compound; space group; case; observed; theory; remark; result
Al6MoNb; P4/mmm, no. 123; -; -; DFT (r2SCAN); -; "C33 287.5 GPa; C44 109.9 GPa; Poisson's ratio (Voigt–Reuss–Hill average) 0.225; polycrystalline longitudinal elastic wave velocity vl 7.567 km/s; vt (polycrystal) 4.508 km/s; θD from the mean sound velocity 598.3 K"
Ni7Fe2; P-62m, no. 189; -2.4% biaxial strain in the (10-10) plane; -; DFT (r2SCAN); -; "density of electronic states g(E) within roughly 0.2 eV on either side of the Fermi level 0.767 states/eV per atom; spin polarization near the Fermi level -64.08 %; largest atomic spin magnetic moment 2.930 Bohr magnetons; strain-induced change in total energy 16.55 meV per atom; half-trace of the in-plane stress tensor (compression negative) -10.36 GPa"
Mn2Ag2AsS6; C2/m; C2/m order with 67% unlike pairs; -; WC; not the ground state; net magnetic moment μ 0.30 μB/atom
Ni7Mn; I4/mmm, no. 139; -; -; DFT-PBEsol; -; atomic volume 10.6 Å³/atom
Y2O3; Pbca; on the lattice of In2O3; unstrained Y2O3 (Ia-3): electronic permittivity = 3.7 (square of refractive index), refractive index = 1.87 (at 5000 nm); DFT (r2SCAN); -; "wavenumber of the lowest-lying optical phonon at the Brillouin zone centre (negative if imaginary) 53.04 cm-1; average ε∞ 4.058; directionally averaged long-wavelength refractive index 2.014"
PbZrO3; P21/m; -2.4% uniaxial strain along [010]; unstrained PbZrO3 (Pbam): volume = 14.27 Å³/atom (100 K, diffraction); PET-OMAD-S (machine-learned potential); -; atomic volume 13.5 Å³/atom
PdBaO3; P63/mmc, no. 194; -; -; PBEsol+DMFT; -; theoretical band-gap energy 2.63 eV
Cu5MoNb6; Immm, no. 71; -; -; mTASK; -; density of electronic states g(E) within roughly 0.4 eV on either side of the Fermi level 0.634 states/eV per atom
C14H24Si2; C2/m, no. 12; at 2 GPa; C14H24Si2 (C2/m) at ambient pressure: volume = 10.27 Å³/atom (173 K, diffraction); r2SCAN+D3(BJ); -; atomic volume 8.4 Å³/atom
Pt3CuIr4; Fmm2, no. 42; -; -; DFT-PBEsol; -; density of electronic states g(E) within roughly 0.2 eV on either side of the Fermi level 1.237 states/eV per atom
TaNO; C2/m, no. 12; +1.6% biaxial strain in the (100) plane; -; DFT (r2SCAN); -; me* 1.25 mₑ
AgWBa2O6; C2/m, no. 12; -; -; DFT-PBEsol; -; density of electronic states g(E) within roughly 0.2 eV on either side of the Fermi level 0.237 states/eV per atom